* tetragonal CsF₅Sr₂ [I4/mmm, #139]: r2SCAN cell volume per atom 19.9 Å³ per atom
* orthorhombic BClSe [Amm2, #38]: rVV10 cell volume per atom 24.0 Å³ per atom
* antifluorite Mg₂Si, biaxially strained by -2% in the (111) plane: r2SCAN cell volume per atom 20.4 Å³ per atom; vs lab value: unstrained Mg2Si (Fm-3m): volume 21.22 Å³/atom (diffraction)
* monoclinic ordered Hg₀.₅Zn₀.₅Se₀.₅S₀.₅ [Cc, #9]: Stillinger-Weber (force field) cell volume per atom 23.9 Å³ per atom
* rhombohedral ordered Ga₀.₆In₀.₄As₀.₈Sb₀.₂ [R3m, #160]: r²SCAN+D3(BJ) cell volume per atom 25.9 Å³ per atom
* tetragonal AlBO₄Zn [I4̄, #82], biaxially strained by -0.8% in the (001) plane: vdW-DF-cx cell volume per atom 10.2 Å³ per atom
* tetragonal ordered Mg₀.₅Zn₀.₅Te [P4̄m2, #115], -1.2% [001] uniaxial strain: PET-MAD-S 1.6 (machine-learned potential) cell volume per atom 30.9 Å³ per atom
* O1-NiO2 [P-3m1]: vdW-DF3-opt1 (remark: doubtful: it relaxed to a cell whose proportions differ from the given one's by over 8%) cell volume per atom 9.6 Å³ per atom
* tetragonal CuInSb [P4/nmm, #129]: rSCAN cell volume per atom 22.2 Å³ per atom
* rhombohedral Ag₃Co₃O₄ [R3̄m, #166]: r2SCAN (remark: not the ground state) cell volume per atom 15.0 Å³ per atom
* MgZn4SSe4 [R3m]: PBEsol cell volume per atom 22.4 Å³ per atom
* Sb3Al2P3As2 [Imm2]: N12 cell volume per atom 25.1 Å³ per atom
* A15 AlMo₃: r²SCAN+SOC cell volume per atom 15.1 Å³ per atom
* tetragonal Al₂Cu₂MoV [P4mm, #99]: HSE06 cell volume per atom 13.8 Å³ per atom
* trigonal ordered Ga₀.₇₅Al₀.₂₅P₀.₅Sb₀.₅ [P3m1, #156]: r2SCAN cell volume per atom 24.6 Å³ per atom
* GaBP2 [P-4m2], -1% uniaxial strain along [001]: PBEsol cell volume per atom 15.4 Å³ per atom
* hexagonal Ir₃Pt₃V₂ [P6̄m2, #187]: PBEsol cell volume per atom 14.0 Å³ per atom
* Au2InGaTe4 [I-4], at 8 GPa: MS0 cell volume per atom 27.6 Å³ per atom
* orthorhombic Al₂Fe [Fddd, #70]: SOGGA cell volume per atom 12.5 Å³ per atom
* LaGaSe2 [Pmn21]: r2SCAN cell volume per atom 25.1 Å³ per atom
* orthorhombic ordered Ga₀.₅Al₀.₅P₀.₇₅As₀.₂₅ [Pmm2, #25]: PBEsol cell volume per atom 20.9 Å³ per atom
* monoclinic CdO₈Sn₃Zn [Cm, #8], +1.5% [010] uniaxial strain: PBEsol+D3(BJ) cell volume per atom 13.1 Å³ per atom
* NiAs-type SV: SevenNet-0 (machine-learned potential) cell volume per atom 13.3 Å³ per atom; vs lab value: volume 14.21 Å³/atom (diffraction)
* orthorhombic InMg₂ [Pmmn, #59]: mBEEF cell volume per atom 22.5 Å³ per atom